Task: estimate the DFT (PBEsol) result for BaPdInSn2 (I4mm).
Answer: K_0 62 GPa

Task: estimate the PET-OMat-S (machine-learned potential) result for TlCoBiCl6 (thallium cobalt bismuth chloride) (P312, No. 149).
Answer: K_0 16 GPa

Q: What does PET-OMAD-S (machine-learned potential) give for Ti6CuRhPt4 (I4/mmm)?
A: The K_0 is 182 GPa.

Task: estimate the DFT (PBEsol) result for Sn5GeN8 (R-3m).
Answer: K_0 182 GPa

Task: estimate the MACE-MPA-0 (machine-learned potential) result for Hf2Ti2C3N (R-3m, No. 166).
Answer: K_0 265 GPa

Q: What does DFT (PBEsol) give for Zr6RuIn (R-3)?
A: The K_0 is 106 GPa.

Q: What does DFT (PBEsol) give for ordered Sn0.0625Ge0.875Si0.0625 (P3m1, No. 156)?
A: The K_0 is 65 GPa.

Task: estimate the r2SCAN meta-GGA result for Ca2AgGa5 (Cmcm).
Answer: K_0 59 GPa

Task: estimate the PET-OMAD-S (machine-learned potential) result for PtSnTe (Pca21).
Answer: K_0 102 GPa

Task: estimate the r2SCAN meta-GGA result for Ca6AlFeO2 (calcium aluminum iron oxide) (Fm-3m, No. 225).
Answer: K_0 53 GPa

Q: What does MACE-MPA-0 (machine-learned potential) give for Sc2InS (scandium indium sulfide) (R3m, No. 160)?
A: The K_0 is 67 GPa.

Q: What does DFT (PBEsol) give for Sc6As2SeS3 (C2)?
A: The K_0 is 99 GPa.

Task: estimate the MACE-MPA-0 (machine-learned potential) result for CoNi2Zn intermetallic (I4/mmm, No. 139).
Answer: K_0 173 GPa

Task: estimate the PET-OMAD-S (machine-learned potential) result for Al3In2GaN2As4 (Cm).
Answer: K_0 70 GPa

Q: What does PET-OMAD-S (machine-learned potential) give for YRh2Sn (P63/mmc)?
A: The K_0 is 127 GPa.

Task: estimate the PET-OMat-S (machine-learned potential) result for ZrTa2Al4 intermetallic (I4/mmm, No. 139).
Answer: K_0 128 GPa

Task: estimate the DFT (PBEsol) result for Sc4PdNi3 intermetallic (R-3m, No. 166).
Answer: K_0 121 GPa

Task: estimate the PET-OMat-S+D3(BJ) (machine-learned potential) result for HgS (mercury sulfide) (Pnma, No. 62).
Answer: K_0 22 GPa
When HgS (P3221) is measured, the bulk modulus is 19.4 GPa (powder, high-pressure X-ray diffraction to 20 GPa).

Q: What does r2SCAN meta-GGA give for YAgSSe (P21, No. 4)?
A: The K_0 is 65 GPa.

Q: What does DFT (PBEsol) give for Hf2Mn3Fe (P63/mmc)?
A: The K_0 is 176 GPa.

Task: estimate the PET-OMAD-S (machine-learned potential) result for Ba4CuAu2Zn intermetallic (Cm, No. 8).
Answer: K_0 25 GPa

Task: estimate the DFT (PBEsol) result for Rh2Co5 (R-3m).
Answer: K_0 241 GPa

Q: What does MACE-MPA-0 (machine-learned potential) give for Z-phase TaCrN?
A: The K_0 is 268 GPa.

Task: estimate the DFT (PBEsol) result for Ru3CoRh2Al6 (Cmmm) (remark: doubtful: it relaxed to a cell whose proportions differ from the given one's by over 8%).
Answer: K_0 211 GPa

Q: What does rVV10 give for Ca2CdI6 (calcium cadmium iodide) (P-31m, No. 162)?
A: The K_0 is 17 GPa.

Q: What does r2SCAN meta-GGA give for TaVGe (tantalum vanadium germanide) (P-62m, No. 189)?
A: The K_0 is 193 GPa.

Q: What does PET-OMat-S (machine-learned potential) give for BaNi2Ga2 intermetallic (I4/mmm, No. 139)?
A: The K_0 is 46 GPa.

Task: estimate the DFT (PBEsol) result for ordered CaSnSe0.5S1.5 (I4/mmm, No. 139).
Answer: K_0 60 GPa

Task: estimate the PET-OMat-S (machine-learned potential) result for LaFeAl2O6 (lanthanum iron aluminum oxide) (R3, No. 146) (remark: not the ground state).
Answer: K_0 174 GPa

Q: What does r2SCAN meta-GGA give for ordered Mg0.6Cd0.2Hg0.2Se0.2Te0.8 (Cm, No. 8)?
A: The K_0 is 40 GPa.

Q: What does r2SCAN meta-GGA give for Ba3Sr3Bi2SbCl3 (Cm, No. 8)?
A: The K_0 is 20 GPa.

Q: What does optB88-vdW give for YPb3 intermetallic (Pm-3m, No. 221)?
A: The K_0 is 49 GPa.